Calculated properties

MnCl2, sheet
functional: PBEsol+U
remark: without LO-TO splitting
highest zone-center phonon: 291 cm⁻¹

GaN4ScY2 (R3m)
functional: PET-OMat-S+D3(BJ) (machine-learned potential)
remark: without LO-TO splitting
highest zone-center phonon: 612 cm⁻¹

germanium-III, [110] axis strained by +2.4%, remaining dimensions unchanged
functional: CHGNet 0.3.0 (machine-learned potential)
remark: doubtful: it relaxed to a cell whose proportions differ from the given one's by over 8%; without LO-TO splitting
highest zone-center phonon: 158 cm⁻¹
expt.: unstrained Ge (Fd-3m): highest zone-centre phonon = 301 cm⁻¹ (Raman spectroscopy)

zirconium disulphide, 2D form
functional: PET-OMat-S+D3(BJ) (machine-learned potential)
remark: without LO-TO splitting
highest zone-center phonon: 358 cm⁻¹

CdSSeZn (Pmm2), at 0.5 gigapascals
functional: PBEsol
remark: without LO-TO splitting
highest zone-center phonon: 273 cm⁻¹

CdSb2 (Pna2_1)
functional: vdW-DF-C09
remark: without LO-TO splitting
highest zone-center phonon: 197 cm⁻¹

YRu2Si2 (I4/mmm)
functional: PBEsol
remark: without LO-TO splitting
highest zone-center phonon: 403 cm⁻¹

MoVN2 (Pmm2)
functional: PET-OMat-S (machine-learned potential)
remark: without LO-TO splitting
highest zone-center phonon: 607 cm⁻¹

Au2ClBr (P3m1)
functional: SevenNet-l3i5 (machine-learned potential)
remark: doubtful: it relaxed to a cell whose proportions differ from the given one's by over 8%; without LO-TO splitting
highest zone-center phonon: 234 cm⁻¹

tungsten(IV) selenide, 2D form, both in-plane lattice constants changed by +0.5%
functional: SevenNet-l3i5 (machine-learned potential)
remark: without LO-TO splitting
highest zone-center phonon: 292 cm⁻¹

TiSiO4 (Cmmm), +1.6% biaxial strain in the (010) plane
functional: PBE
remark: without LO-TO splitting
highest zone-center phonon: 806 cm⁻¹

SnGe3 (P-3m1), +0.8% biaxial strain in the (0001) plane
functional: LDA
remark: without LO-TO splitting
highest zone-center phonon: 276 cm⁻¹

WC-type molybdenum monophosphide, (0001) biaxial strain, ε = -0.8%
functional: PET-MAD-S 1.6 (machine-learned potential)
remark: without LO-TO splitting
highest zone-center phonon: 371 cm⁻¹
expt.: unstrained MoP (P-6m2): highest zone-centre phonon = 409 cm⁻¹ (single crystal, Raman at room temperature)

HfMoN2 (Imm2)
functional: PET-OMat-S (machine-learned potential)
remark: without LO-TO splitting
highest zone-center phonon: 575 cm⁻¹

2H-WTe2 (P63/mmc), +1.5% uniaxial strain along [1-100]
functional: rVV10
remark: without LO-TO splitting
highest zone-center phonon: 229 cm⁻¹

GeN4Si2 (P2_1/m)
functional: PBEsol
remark: without LO-TO splitting
highest zone-center phonon: 1010 cm⁻¹